DFT results

[SevenNet-l3i5 (machine-learned potential)] scandium bismuth ruthenium oxide ScBi2RuO6 (No. 146): elastic stiffness coefficient c44 = 49.51 GPa, Poisson's ratio from the Hill-averaged bulk and shear moduli = 0.349, polycrystalline longitudinal sound velocity = 4.519 km s⁻¹, isotropic aggregate V_S = 2.176 km s⁻¹, Debye temperature derived from elastic moduli = 306.9 K
[r2SCAN] intermetallic CuGaAl (No. 216): elastic stiffness coefficient c44 = 62.88 GPa, Poisson's ratio from the Hill-averaged bulk and shear moduli = 0.288, polycrystalline longitudinal sound velocity = 5.534 km s⁻¹, isotropic aggregate V_S = 3.022 km s⁻¹, Debye temperature derived from elastic moduli = 400.8 K
[LDA] indium gold antimonide InAuSb2 (No. 115): elastic stiffness coefficient c44 = 3.27 GPa
[MACE-MPA-0 (machine-learned potential)] copper oxide CuO (No. 186) (remark: doubtful: it relaxed to a cell whose proportions differ from the given one's by over 8%): elastic stiffness coefficient c44 = 15.95 GPa, Poisson's ratio from the Hill-averaged bulk and shear moduli = 0.464, polycrystalline longitudinal sound velocity = 5.047 km s⁻¹, isotropic aggregate V_S = 1.310 km s⁻¹, Debye temperature derived from elastic moduli = 197.0 K; vs experiment: CuO (C2/c): Poisson's ratio 0.31 (polycrystal, measured elastic data extrapolated to full density), Debye temperature 390 K (calorimetric, low-temperature heat capacity)
[PET-OMat-S (machine-learned potential)] ZnO (P42/mnm): elastic stiffness coefficient c44 = 33.67 GPa, Poisson's ratio from the Hill-averaged bulk and shear moduli = 0.367, polycrystalline longitudinal sound velocity = 5.659 km s⁻¹, isotropic aggregate V_S = 2.593 km s⁻¹, Debye temperature derived from elastic moduli = 370.1 K; vs experiment: ZnO (ZnO structure, P63mc): transverse speed of sound 2.8 km/s (polycrystal); ZnO (hexagonal, P63mc): Poisson's ratio 0.358 (293 K, polycrystal average from single-crystal data); ZnO (hexagonal, point group 6mm, P63mc): longitudinal speed of sound 6400 m/s (single crystal, extensional mode); ZnO (wurtzite, P63mc): Debye temperature 419.1 K (298 K, from elastic constants, Hill average of single-crystal elastic constants, ultrasonic pulse)
[MACE-MPA-0 (machine-learned potential)] intermetallic Au2Mg (No. 139): elastic stiffness coefficient c44 = 42.08 GPa, Poisson's ratio from the Hill-averaged bulk and shear moduli = 0.376
[PBE] gamma-VH2 (Fm-3m): elastic stiffness coefficient c44 = 96.28 GPa, Poisson's ratio from the Hill-averaged bulk and shear moduli = 0.276, polycrystalline longitudinal sound velocity = 7.969 km s⁻¹, isotropic aggregate V_S = 4.436 km s⁻¹, Debye temperature derived from elastic moduli = 799.6 K
[SevenNet-l3i5 (machine-learned potential)] magnesium zinc oxide Mg4Zn3O7 (No. 166): elastic stiffness coefficient c44 = 66.96 GPa, Poisson's ratio from the Hill-averaged bulk and shear moduli = 0.283, polycrystalline longitudinal sound velocity = 7.303 km s⁻¹, isotropic aggregate V_S = 4.015 km s⁻¹, Debye temperature derived from elastic moduli = 620.8 K
[PBE] strontium europium oxide SrEu3O4 (No. 221), using the BaEu3O4 cell parameters: elastic stiffness coefficient c44 = 54.74 GPa, highest spin moment of any atom = 6.646 μ_B, Poisson's ratio from the Hill-averaged bulk and shear moduli = 0.195, polycrystalline longitudinal sound velocity = 4.372 km s⁻¹, isotropic aggregate V_S = 2.691 km s⁻¹, Debye temperature derived from elastic moduli = 339.2 K
[GFN1-xTB (tight binding)] ordered GaP0.5As0.5 (No. 115), using the Al2PAs cell parameters: elastic stiffness coefficient c44 = 49.18 GPa, Poisson's ratio from the Hill-averaged bulk and shear moduli = 0.321, polycrystalline longitudinal sound velocity = 5.466 km s⁻¹, isotropic aggregate V_S = 2.808 km s⁻¹, Debye temperature derived from elastic moduli = 336.7 K
[MACE-MPA-0 (machine-learned potential)] intermetallic La2Au4AgIn (No. 166) (remark: doubtful: it relaxed to a cell whose proportions differ from the given one's by over 8%): elastic stiffness coefficient c44 = 4.41 GPa
[MACE-MPA-0 (machine-learned potential)] intermetallic CoCd (No. 187): elastic stiffness coefficient c44 = 40.64 GPa, Poisson's ratio from the Hill-averaged bulk and shear moduli = 0.349, polycrystalline longitudinal sound velocity = 4.273 km s⁻¹, isotropic aggregate V_S = 2.056 km s⁻¹, Debye temperature derived from elastic moduli = 274.4 K
[r2SCAN] HgAu2SiTe4 (No. 121): elastic stiffness coefficient c44 = 23.59 GPa, Poisson's ratio from the Hill-averaged bulk and shear moduli = 0.363, polycrystalline longitudinal sound velocity = 3.102 km s⁻¹, isotropic aggregate V_S = 1.438 km s⁻¹, Debye temperature derived from elastic moduli = 153.6 K
[PET-OMat-S (machine-learned potential)] intermetallic Fe2Co4TlGa (No. 166): elastic stiffness coefficient c44 = 58.30 GPa
[PET-MAD-S 1.6 (machine-learned potential)] GaAlBN3 (P3m1): elastic stiffness coefficient c44 = 110.5 GPa, Poisson's ratio from the Hill-averaged bulk and shear moduli = 0.308, estimated Vickers hardness (empirical correlation) = 15.32 GPa, polycrystalline longitudinal sound velocity = 9.044 km s⁻¹, isotropic aggregate V_S = 4.763 km s⁻¹, Debye temperature derived from elastic moduli = 755.2 K
[PET-MAD-S 1.6 (machine-learned potential)] GaBP2 (No. 160): elastic stiffness coefficient c44 = 73.58 GPa, Poisson's ratio from the Hill-averaged bulk and shear moduli = 0.213, estimated Vickers hardness (empirical correlation) = 12.24 GPa, polycrystalline longitudinal sound velocity = 7.688 km s⁻¹, isotropic aggregate V_S = 4.642 km s⁻¹, Debye temperature derived from elastic moduli = 609.9 K
[Tersoff (force field)] Ge (No. 96): elastic stiffness coefficient c44 = 22.91 GPa, Poisson's ratio from the Hill-averaged bulk and shear moduli = 0.229, estimated Vickers hardness (empirical correlation) = 3.326 GPa, polycrystalline longitudinal sound velocity = 3.363 km s⁻¹, isotropic aggregate V_S = 1.995 km s⁻¹, Debye temperature derived from elastic moduli = 235.5 K; vs experiment: Ge (Fd-3m): Poisson's ratio 0.28, longitudinal speed of sound 5400 m/s (low frequency), transverse speed of sound 3.1 km/s (293 K), Debye temperature 375 K (0 K, from elastic constants); Ge (diamond, Fd-3m): Knoop hardness 800 kgf/mm² (298 K)
[MACE-MPA-0 (machine-learned potential)] GaIn2As2Sb (No. 164): elastic stiffness coefficient c44 = 33.32 GPa, Poisson's ratio from the Hill-averaged bulk and shear moduli = 0.337, polycrystalline longitudinal sound velocity = 3.554 km s⁻¹, isotropic aggregate V_S = 1.763 km s⁻¹, Debye temperature derived from elastic moduli = 205.1 K
[PET-OMAD-S (machine-learned potential)] cadmium selenide CdSe (No. 194), using the CdS cell parameters: elastic stiffness coefficient c44 = 25.83 GPa
[SevenNet-l3i5 (machine-learned potential)] indium bismuth selenide In2BiSe4 (No. 126): elastic stiffness coefficient c44 = 7.54 GPa, Poisson's ratio from the Hill-averaged bulk and shear moduli = 0.242, polycrystalline longitudinal sound velocity = 2.282 km s⁻¹, isotropic aggregate V_S = 1.331 km s⁻¹, Debye temperature derived from elastic moduli = 137.9 K
[PBEsol] chalcopyrite SnCdP2, using the CdSnAs2 cell parameters: elastic stiffness coefficient c44 = 35.72 GPa, Poisson's ratio from the Hill-averaged bulk and shear moduli = 0.198, polycrystalline longitudinal sound velocity = 4.128 km s⁻¹, isotropic aggregate V_S = 2.533 km s⁻¹, Debye temperature derived from elastic moduli = 274.1 K; vs experiment: unstrained SnCdP2 (chalcopyrite, I-42d): Debye temperature 264 K
[MACE-MPA-0 (machine-learned potential)] In2GaAlSe6 (R3): elastic stiffness coefficient c44 = 9.09 GPa
[PET-OMat-S (machine-learned potential)] intermetallic RhRuAl2 (No. 123): elastic stiffness coefficient c44 = 114.7 GPa, Poisson's ratio from the Hill-averaged bulk and shear moduli = 0.261, polycrystalline longitudinal sound velocity = 6.567 km s⁻¹, isotropic aggregate V_S = 3.735 km s⁻¹, Debye temperature derived from elastic moduli = 519.3 K
[PBE] ordered GeSe0.5S0.5 (No. 123): elastic stiffness coefficient c44 = 33.64 GPa, Poisson's ratio from the Hill-averaged bulk and shear moduli = 0.191, polycrystalline longitudinal sound velocity = 5.023 km s⁻¹, isotropic aggregate V_S = 3.106 km s⁻¹, Debye temperature derived from elastic moduli = 366.3 K